Calculated properties

GGA-PBEsol predicts that Ag₂MgSe₄Sn (#121) ((100) biaxial strain, ε∥ = +1%, ε⊥ = 0) has an energy relative to the unstrained cell of 1.762 meV/atom and a mean in-plane stress, positive in tension of 1.034 GPa.
HSE gives Ag₃Sc₂Zr (#123) a density of states within about 0.2 eV of the Fermi level of 0.710 states/eV per atom.
vdW-DF-cx predicts that H₆IrPbRb (#216) (remark: doubtful: the cell is unstable against strain in DFT) has an elastic constant C11 of 60.00 GPa, an elastic constant C12 of 24.96 GPa and an elastic constant C44 of -17.13 GPa.
HSE gives rutile HfO₂ a calculated band gap of 5.61 eV. Measurements on HfO2 (phase not stated) find a band gap of 5.9 eV.
MS-B86bl gives SiSrY (#129) a density of states within about 0.2 eV of the Fermi level of 1.001 states/eV per atom.
r²SCAN gives Ru₃TaTiW (#156) a resistivity times mean free path, ρλ (along c) of 8.864 10⁻¹⁶ Ω m².
HSE predicts that NbO₆SnTa (#8) (-0.5% biaxial strain parallel to (001)) (remark: doubtful: two programs disagree under PBEsol) has a longest distance from Sn to its first shell of neighbours of 3.043 Å.
DFT-LDA gives Al₂Bi₃Ga₂P (#38) a formation energy of -0.04 eV/atom.
r²SCAN predicts that RhTa₅ (#123) (-2% biaxial strain parallel to (001)) has a strain normal to the (001) plane of 2.511 %.
r²SCAN gives AgAlSe₂ (#115) ((001) biaxial strain, ε∥ = +2.4%, ε⊥ = 0) a mean distance to the nearest neighbour of 2.507 Å, a shortest distance from Al to its first shell of neighbours of 2.446 Å and a longest distance from Al to its first shell of neighbours of 2.446 Å.
PET-MAD-S 1.6 (machine-learned potential) gives CdIn₂S₄ (#121) a volume of 26.0 Å³/atom. In the lab, CdIn2S4 (Fd-3m) shows a volume of 22.48 Å³/atom (diffraction).
r²SCAN gives IrSbTe (#29) (remark: doubtful) a hole mass (harmonic mean over directions) of 0.292 m_e.
GGA-PBEsol gives In₂MoO₈S (#65) an electron effective mass of 1.06 m_e.
r²SCAN gives Sr2ZrAlO6 (Fm-3m) (on the lattice of Sr2TiAlO6) a density of states within about 0.2 eV of the Fermi level of 0.428 states/eV per atom.
r2SCAN+D3(BJ)-ATM predicts that AlAsO₄ (#216) has a lowest optical phonon at the zone centre (negative if imaginary) of -117.8 cm⁻¹, a mean electronic relative permittivity of 2.029, a long-wavelength refractive index (mean over directions) of 1.424 and a birefringence (extraordinary less ordinary index) of 0.000. Experiment gives AlAsO4 (trigonal, P3121) a refractive index of 1.596 (at 589.6 nm).
BEEF-vdW predicts that Mn2Ni3Cu (P4/mmm) has a magnetic moment of 0.00 μB/atom.
HSE gives Al₄AsNP₂ (#25) (under uniaxial strain of -1% in the [001] direction) a calculated smallest direct gap of 1.629 eV.
rVV10 gives Hf2CAs (R3m) a formation energy of -0.86 eV/atom.
GGA-PBEsol gives KLiTe₂Zn (#156) an elastic constant C13 of 13.28 GPa, an elastic constant C33 of 43.52 GPa, an elastic constant C44 of 14.50 GPa, a Poisson's ratio (Hill average) of 0.260, a longitudinal speed of sound in a polycrystal of 3.273 km/s and a transverse speed of sound in a polycrystal of 1.864 km/s.
GGA-PBEsol gives Ag₂BiGaO₄ (#164) a formation energy of -0.87 eV/atom.
HSE gives AlN a calculated band gap of 5.62 eV. Measurements on it find a band gap of 6.02 eV (298 K, direct).
Stillinger-Weber (force field) gives CdZn5Te6 (P-4m2) a volume of 29.3 Å³/atom.
r²SCAN gives AlInNa₂SSe₃ (#1) an electron effective mass of 0.28 m_e.
r²SCAN gives SrRuO3 (I4/mcm) (+1% biaxial strain in the (110) plane, other dimensions held) a magnetic moment of 0.40 μB/atom. When unstrained SrRuO3 (orthorhombic perovskite, Pnma) is measured, the saturation moment per atom is 0.28 μB.
MACE-MPA-0 (machine-learned potential) gives CoFeRhSi (#216) (under uniaxial strain of -2% in the [001] direction) an energy relative to the unstrained cell of 1.478 meV/atom and a uniaxial stress, positive in tension of -2.041 GPa.
r2SCAN+D3(BJ) gives Al₂LaLuO₆ (#156) a hole mass (harmonic mean over directions) of 1.664 m_e.
RPA@r2SCAN predicts that YAlWO6 (P312) has a formation energy of -3.04 eV/atom.
r2SCAN+rVV10 predicts that Cl₆Na₂PbSn (#146) has a volume of 27.6 Å³/atom.
r2SCAN+D3(BJ) predicts that MoS₃SeV (#1) has a density of 4.958 g/cm³, a mean distance to the nearest neighbour of 2.370 Å and a mean distance from V to its 6 nearest neighbours of 2.384 Å.
vdW-DF2 gives BaO₆SiTe (#188) (remark: without LO-TO splitting) a highest zone-center phonon of 728 cm-1.
GGA-PBEsol predicts that Ag₂Pt₅ (#139) (at the lattice parameters of Ag₂Ru₅) has a density of states within about 0.2 eV of the Fermi level of 1.122 states/eV per atom.
optB88-vdW gives LaNaOS (P4/nmm) an elastic Debye temperature of 342.6 K.